{"compound": "Al2Si2O7", "space_group": "C2/m", "method": "HSE06", "remark": "without LO-TO splitting", "highest phonon wavenumber at q = 0 (without LO–TO splitting) [cm-1]": 1270}
{"compound": "MAX-phase Zr2GaC", "method": "r²SCAN", "magnetic moment per atom [μ_B/atom]": 0.00}
{"compound": "Nb2InC MAX phase", "space_group": "P63/mmc", "system": "(10-11) surface", "method": "r²SCAN", "surface energy per unit area [J/m²]": 1.98}
{"compound": "ScAsS", "space_group": "P4/nmm", "method": "r2SCAN+rVV10", "density [g/cm3]": 4.67, "energy relative to competing phases [meV/atom]": 31, "E_coh [eV/atom]": 5.01, "Fermi-level density of states [per eV per atom]": 0.08}
{"compound": "beta-Ga2O3", "method": "HSE06", "cell volume per atom [Å^3/atom]": 10.5, "measured": "volume 10.44 Å³/atom (273 K, diffraction)"}
{"compound": "radium praseodymium indium selenide (Ra2PrInSe5)", "space_group": "Cmc2_1", "method": "HSE06", "remark": "without spin-orbit coupling", "hole density-of-states effective mass (HSE06) [m_e]": 1.09, "HSE06 electron DOS mass [m_e]": 0.26, "HSE06 hole complexity factor": 1.5, "hole mass mh along the lowest-mass direction with the HSE06 hybrid functional [m_e]": 0.38, "HSE06 hole effective mass along the heaviest direction [m_e]": 2.19, "min[E_VB1(k) − E_VB2(k)] for the top two valence bands near the VBM (HSE06) [eV]": 0.05}
{"compound": "Mg2Ge3O8", "space_group": "C2/m", "method": "r²SCAN", "shear modulus G [GPa]": 65, "modulus of elasticity [GPa]": 171.2}
{"compound": "orthorhombic GeS", "space_group": "Pnma", "method": "r2SCAN's bands fitted to HSE06's (with spin-orbit coupling)", "band-gap energy of the bands employed, from HSE06 with spin-orbit coupling (SOC) [eV]": 1.78}
{"compound": "intermetallic Sc2Ni3Be (10-10) surface", "space_group": "P6_3/mmc", "system": "spin-paired calculation", "method": "r²SCAN", "vacuum work function [eV]": 3.51}
{"compound": "TaNbCu2Al2", "space_group": "Amm2", "method": "r²SCAN", "formation energy [eV/atom]": -0.35}
{"compound": "yttrium molybdenum oxide (Y5Mo2O12)", "space_group": "C2/m", "method": "r2SCAN with the gap of HSE06, with independent particles", "film k at 193 nm": 0.45, "193 nm refractive index (RI) of the film": 2.11}
{"compound": "Ag2BeSiSe4 (121) surface", "space_group": "I-4", "method": "r²SCAN", "surface energy per unit area [J/m²]": 0.41}
{"compound": "manganese iridium oxide (MnIrO4)", "space_group": "Cmmm", "system": "temperature: 300", "method": "Boltzmann equation in r2SCAN", "remark": "without scattering by electrons or spins; metallic, and in good metals electrons carry most of the heat; the lattice part leaves out scattering by electrons, so may be too high", "avg. lattice thermal conductivity (LTC) at 300 K with the r2SCAN meta-GGA [W/m-K]": 38.81, "300 K lattice thermal conductivity (LTC) in the lowest-κ direction from r2SCAN Boltzmann transport calculations [W/m-K]": 27.86, "anisotropy factor κ_lat(max)/κ_lat(min) at T = 300 K from the BTE with the r2SCAN meta-GGA": 2.04}
{"compound": "olivine-type Mg2SiS4", "space_group": "Pnma", "method": "strained cells' levels (r2SCAN, without spin-orbit coupling)", "CBM deformation potential E_def [eV]": 3.1}
{"compound": "bismuth tantalum oxide (Bi3TaO7)", "space_group": "P-1", "method": "r2SCAN+rVV10", "K0 [GPa]": 87}
{"compound": "TmCoGe", "space_group": "Pnma", "method": "r²SCAN", "formation energy [eV/atom]": -0.68}
{"compound": "CaCuSi2", "space_group": "Cmcm", "system": "(100) surface", "method": "r²SCAN", "surface energy per unit area [J/m²]": 0.96}
{"compound": "intermetallic Ta8Mo", "space_group": "I4/mmm", "method": "r²SCAN", "density [g/cm3]": 16.06, "energy relative to competing phases [meV/atom]": 17, "E_coh [eV/atom]": 7.74, "Fermi-level density of states [per eV per atom]": 1.11}
{"compound": "magnesium beryllium selenide (MgBe2Se3)", "space_group": "Cmc2_1", "method": "r2SCAN+rVV10", "density [g/cm3]": 3.93, "energy relative to competing phases [meV/atom]": 39, "E_coh [eV/atom]": 4.03}
{"compound": "Sc3GeTe2 (01-15) surface", "space_group": "R-3m", "method": "r²SCAN", "vacuum work function [eV]": 3.16}
{"compound": "CaAl2Sb2O7", "space_group": "R32", "method": "HSE06", "calculated direct band gap [eV]": 4.70, "density [g/cm3]": 4.07, "energy relative to competing phases [meV/atom]": 43}
{"compound": "Ag2BeSiTe4", "space_group": "I-4", "method": "HSE06", "calculated E_gap [eV]": 1.70}
{"compound": "strontium palladium phosphide (Sr3Pd2P3)", "space_group": "Cmcm", "method": "r²SCAN", "magnetic moment per atom [μ_B/atom]": 0.00}
{"compound": "hafnium tantalum vanadium nitride (Hf2TaVN2)", "space_group": "P4mm", "method": "r²SCAN", "K0 [GPa]": 243}
{"compound": "actinium manganese oxide (Ac2MnO5)", "space_group": "Pnma", "method": "r²SCAN", "phonon mean free path at 50% cumulative lattice thermal conductivity at 300 K (BTE, r2SCAN) [nm]": 8.4, "r2SCAN BTE 4ph share of heat-carrying phonon scattering at T = 300 K [%]": 10.7}
{"compound": "In3GaO6", "space_group": "Ia-3", "method": "HSE06", "calculated E_gap [eV]": 2.79}
{"compound": "PrCoBN", "space_group": "P4/nmm", "method": "r²SCAN", "r2SCAN electron-phonon resistivity at 300 K in the lowest-resistivity direction, including any SOC correction [μΩ-cm]": 31.27}
{"compound": "magnesium indium chromium sulfide (Mg2InCr3S8)", "space_group": "R-3m", "method": "r²SCAN", "K0 [GPa]": 82}
{"compound": "naquite (FeSi)", "method": "PBEsol", "magnetic moment per atom [μ_B/atom]": 0.00, "measured": "FeSi (phase not stated): saturation moment per atom 0.1 μB (5 K, disordered alloy, per Fe atom, magnetisation measurements)"}
{"compound": "AgZn3V4O12", "space_group": "R-3", "method": "r2SCAN+U", "formation energy [eV/atom]": -1.97}
{"compound": "Au2SiTe2Se", "space_group": "Imm2", "method": "r2SCAN+rVV10", "K0 [GPa]": 61}
{"compound": "Ba2Zr3S8", "space_group": "C2/m", "method": "AMSET (on r2SCAN's bands)", "electron drift mobility in the photodiode [cm2/V·s]": 9.1, "μp in the photodiode [cm2/V·s]": 4.0}